First-principles data

1. SrCaTi₂O₆ [Cmmm], -1% biaxial strain in the (001) plane: HSE03 calculated band gap 3.15 eV
2. Mg₄Te₃S [Cm]: r2SCAN+rVV10 calculated Eg^dir 2.415 eV
3. BaCd₂PAs [P4mm]: PBEsol formation energy from the elements -0.48 eV/atom
4. EuH₂ [Fm-3m]: r²SCAN ⟨vF⟩ 1.354 10⁵ m/s, max. atomic spin moment ms 6.454 μ_B
5. RuCrCN [P6₃mc], at 7.5 GPa: r²SCAN volumetric strain -2.492 %
6. Pb₂HfNbO₆ [Fm-3m]: SevenNet-0 (machine-learned potential) formation energy from the elements -2.25 eV/atom
7. W₂MoS₄Se₂, two-dimensional structure, +2% biaxial strain in its plane: GFN1-xTB (tight binding) calculated band gap 1.44 eV
8. LiMnO2 [Fddd], -0.75% biaxial strain in the (001) plane: PBEsol magnetic moment per atom 0.00 μB/atom
9. Ga₃AlN₄ [P-43m], -1% uniaxial strain along [111]: HSE06@PBE calculated band gap 3.65 eV [measured: Ga3AlN4 (alloy, P63mc): band gap 3.95 eV (film, 106 nm, 300 K, spectroscopic ellipsometry)]
10. GeSb₂S₄, two-dimensional structure: PBE0@PBE calculated Eg^dir 1.344 eV
11. half-Heusler LiMgAs: PBE+D2 calculated band gap 1.33 eV
12. Ba₂TiSnO₆ [P4/mmm], -3% biaxial strain in the (001) plane, other dimensions held: PET-OMAD-S (machine-learned potential) energy relative to the unstrained structure 31.63 meV atom⁻¹, mean in-plane stress (negative in compression) -13.87 GPa
13. CdMn₂ZnTe₄ [Pm]: MACE-MPA-0 (machine-learned potential) (remark: without LO-TO splitting) highest phonon wavenumber at q = 0 (without LO–TO splitting) 179 1/cm
14. AgInBi2 [Immm], -1% biaxial strain in the (001) plane: PET-OMAD-S (machine-learned potential) cell volume per atom 26.8 Å³ per atom
15. WMoS4, sheet: PBE IP 5.86 eV
16. WSSe, two-dimensional structure, -2% biaxial strain in its plane: Stillinger-Weber (force field) (remark: without LO-TO splitting) highest phonon wavenumber at q = 0 (without LO–TO splitting) 482 1/cm
17. Ni3N [P6322], +1% biaxial strain in the (0001) plane: PBE unit-cell parameter a 4.655 Å, c 4.257 Å, ρ 7.904 g/cm3, average nearest-neighbor distance 1.886 Å, shortest N nearest-neighbour distance 1.886 Å, longest N–neighbour distance in the first coordination sphere 1.886 Å [measured: unstrained Ni3N (P6322): a = 4.622, c = 4.306 Å; unstrained Ni3N (hexagonal, P6322): density 7.66 g/cm³]
18. Na2TaNbO6 [Amm2]: revPBE cell volume per atom 17.7 Å³ per atom
19. Zr₃S₅Te, two-dimensional structure: PBE (remark: doubtful) E_vac − E_CBM 5.08 eV
20. B2 LaMg [Pm-3m]: PBEsol mean density of states in a window of roughly ±0.2 eV centred on EF 0.995 states/eV per atom, ⟨vF⟩ 3.657 10⁵ m/s
21. SnTi₂HfO₆ [P4/mmm], at 6 GPa: PBE mean density of states in a window of roughly ±0.2 eV centred on EF 0.233 states/eV per atom
22. WSe₂, two-dimensional structure, +3% uniaxial strain in its plane, at right angles to a shortest lattice vector: r²SCAN vacuum work function 5.05 eV
23. SiGa [Pm-3m]: PET-OMAD-S (machine-learned potential) E − E(I-4m2) 123.0 meV atom⁻¹
24. B2 CoFe [Pm-3m]: AM05 (remark: doubtful: it includes the strain energy of another functional's geometry) formation energy from the elements -0.02 eV/atom
25. Al2AsN [F-43m]: PBEsol mean density of states in a window of roughly ±0.4 eV centred on EF 0.155 states/eV per atom
26. Hf₂Zr₂SnS₁₀ [R-3m]: PBEsol formation energy from the elements -1.12 eV/atom
27. 1T-TiSe₂, -3.6% biaxial strain in the (0001) plane: PBE+D3(BJ) min. optical phonon freq. at Γ (imag. as negative) 140.5 1/cm
28. TaTi₃Zn₂Si₂ [C2/m]: PBEsol mean density of states in a window of roughly ±0.4 eV centred on EF 0.642 states/eV per atom, energy relative to the ordered Fmm2 structure -11.01 meV atom⁻¹
29. GeBiGaSe₄, two-dimensional structure: HSE06@PBE calculated Eg^dir 1.050 eV
30. GeZrO₃ [Pm-3m]: PBE calculated band gap 1.32 eV
31. YInSi₂O₇ [C2], -3% uniaxial strain along [001]: PBE calculated band gap 3.47 eV
32. BC8 Sn: r²SCAN mean density of states in a window of roughly ±0.2 eV centred on EF 0.235 states/eV per atom